r2SCAN predicts that NiAs-type TiSe (nonmagnetic calculation) has a formation enthalpy of -1.00 eV atom⁻¹. Experiment gives TiSe (phase not stated) a formation enthalpy of -222 kJ/mol (298.15 K, provisional value, uncertainty 42 kJ/mol, phase homogeneity range uncertain, calorimetry).

r2SCAN predicts that the Ga-Al compound GaAl₂ [R-3m] has a net spin moment of 0.00 μB per atom.

PBEsol predicts that YCuSn [P63mc] has an e-ph-limited resistivity at 300 K, minimised over current direction of 16.97 μΩ-cm and a resistivity anisotropy ρ_max/ρ_min of 2.97.

r2SCAN predicts that niobium boride (NbB₂) [R-3m] has a calculated band gap of 0.00 eV. Measurements on NbB2 (P6/mmm) find a band gap of 0 eV (a metal, no gap).

strained cells' stresses (r2SCAN+D4) predicts that platinum iodide (PtI₂) [C2/m] (temperature: 300, carriers: electrons, doping: 19) has a longitudinal elastic constant c_l (input to AMSET) of 26 GPa.

r2SCAN, with a core hole gives the Th-Pd-Bi compound Th₂Pd₂Bi [P4/mbm] (element: Pd) a site-averaged palladium 3d5/2 XPS binding energy calculated with a core hole of 337.17 eV and a range of Pd 3d5/2 core-level binding energies across sites of 0.00 eV.

HSE06 predicts that sodium lithium vanadium oxide (NaLiV₂O₆) [C2/c] has a calculated band gap of 4.72 eV.

Boltzmann equation in r2SCAN predicts that strontium platinum rhodium oxide (SrPtRh₂O₆) [Cmcm] (temperature: 300) has an orientation-averaged phonon thermal conductivity at 300 K from r²SCAN Boltzmann transport calculations of 20.98 W/m-K.

r2SCAN predicts that calcium lead titanium oxide (CaPbTi₂O₆) [Amm2] has a maximum phonon frequency ω_max at the Gamma point (no NAC) of 821 cm^-1, a wavenumber of the most intense Raman band in the 120–400 cm⁻¹ region of 291 cm^-1, a differential Raman cross-section per unit volume of the most intense peak between 120 and 400 cm⁻¹ of 296.4 10⁻⁹ per cm and steradian, a combined scattering efficiency of all Raman peaks from 120 to 400 cm⁻¹ (longitudinal optical phonons omitted) of 1375.0 10⁻⁹ per cm and steradian and an integrated intensity of the strongest Raman peak between 120 and 400 cm⁻¹ relative to the whole spectrum of 14 %.

DD-r2SCANH with spin-orbit coupling gives Cs3Sb2I9 [P-3m1] a bandgap difference (lowest direct − fundamental, DD-r2SCANH) of 0.03 eV.

r2SCAN gives the Li-Al compound LiAl₃ [P4/mmm] a volume of 16.3 A^3/atom.

PBEsol predicts that MgCu2-type ZrZn₂ has a maximum on-site magnetic moment of 0.48 Bohr magnetons, a saturation magnetic polarisation J_s of 0.19 T, an absolute DOS spin polarization at E_F of 52 % and an E(lowest non-FM order) − E(FM) of 19 meV per magnetic atom. Experiment gives ZrZn2 (Fd-3m) a saturation magnetisation of 0.04 T.

HSE06 predicts that GaBrF [P2₁/c] has a calculated band gap of 4.79 eV.

r2SCAN gives BiBO3 [Pnma] a net spin moment of 0.00 μB per atom.

r2SCAN gives CuPSe [C222₁] a net spin moment of 0.00 μB per atom.

r2SCAN+rVV10 predicts that cesium copper sulfide (CsCu₃S₃) [P-62m] has a transparency bandwidth above the lowest plasmon energy of 1.54 eV, a hyperbolic bandwidth of 1.48 eV, a chroma in the L*a*b* color space of 60, a CIE L* of 60, an a* value of 12 and a CIELAB b* of 59.

the Wannier-Mott model (on r2SCAN's masses and permittivity) gives InPS₄ [I-4] an exciton Bohr radius (Wannier-Mott model) of 8.5 Å and an exciton binding energy E_b (Wannier–Mott model) of 0.156 eV.

anisotropic Eliashberg theory in PBEsol predicts that the Rb-Hg compound RbHg₂ [Imma] has a superconducting transition temperature from anisotropic Eliashberg theory of 1.7 K.

r2SCAN+rVV10 predicts that NaAlSiO₄ [P1] has a D_calc of 2.46 g/cm3 and an energy relative to the most stable decomposition products of 24 meV/atom. Experiment gives NaAlSiO4 (nepheline, P63) a density of 2.6 g/cm³ (specific gravity of mineral).

r2SCAN+rVV10, harmonic gives Cs2CeBr6 [Fm-3m] (element: Cs) a min ω_opt(Γ) (r2SCAN, < 0 if imaginary) of 25 cm^-1, a r2SCAN maximum zone-center phonon frequency without the nonanalytic correction of 206 cm^-1, a lowest cell-doubling phonon frequency (r2SCAN, negative if imaginary) of 23 cm^-1, a largest imaginary phonon frequency (r2SCAN, given as negative, 0 if none) of 0 cm^-1, a maximum phonon wavenumber at the r2SCAN level of 225 cm^-1 and an average phonon frequency (r2SCAN) of 84 cm^-1.

r2SCAN gives Ti2NbIn [Fm-3m] a formation enthalpy of -0.16 eV atom⁻¹.

a calculation of effective masses (r2SCAN on HSE06's structure, without spin-orbit coupling) predicts that KSi2N3 [P21/c] has a minimum eigenvalue of the hole effective-mass tensor of 0.48 m0, a m_h* along the heaviest direction of 2.95 m0, a separation ΔE between the top valence band and the next lower band at the hole band edge of 0.46 eV, a smallest vertical gap to the next band up among states near the conduction band edge of 0.74 eV and a minimum energy spacing between the highest and second-highest valence bands near the band edge of 0.39 eV.

HSE06 gives Li₂CdGeO₄ [I-4] a calculated lowest direct bandgap of 4.14 eV.

r2SCAN+rVV10 gives cadmium nickel bromide (CdNiBr₄) [R-3m] an average electron effective mass of 2.59 m0.

r2SCAN predicts that KZnScTe3 [Amm2] has a formation enthalpy of -1.15 eV atom⁻¹.

HSE06, on the structure from r2SCAN gives sodalite-type ZnO an electronic contribution to the relative permittivity at the HSE06 level of 3.15. Experiment gives ZnO (wurtzite, P63mc) an electronic permittivity of 3.72 (low temperature).

r2SCAN predicts that palladium beryllium silicide (PdBeSi) [F-43m] has a D_calc of 5.59 g/cm3 and a Fermi-level density of states of 0.354 per eV per atom.

HSE06 predicts that silver tantalum sulfide (AgTaS₃) [Cmcm] has a volume of 18.7 A^3/atom. Experimentally, AgTaS3 (Cmcm) has a volume of 18.39 Å³/atom (diffraction).

DD-r2SCANH with spin-orbit coupling gives Zn(NO₃)₂ [R-3] a calculated band gap of 6.50 eV.

PBEsol gives the Tc-Rh compound TcRh₂ [R-3m] an electrical resistivity at 300 K of 10.9 μΩ-cm.

r2SCAN predicts that the Li-Ir-Tl compound Li₂IrTl [F-43m] has a D_calc of 10.69 g/cm3, an energy relative to the most stable decomposition products of 151 meV/atom, a cohesive energy (E_coh) of 3.21 eV atom⁻¹ and a Fermi-level density of states of 0.31 per eV per atom.

HSE06 predicts that tungsten oxide (WO₃) [P2₁/c] has a calculated band gap of 3.09 eV. In experiments on WO3 (phase not stated), the band gap is 2.7 eV (indirect, approximate).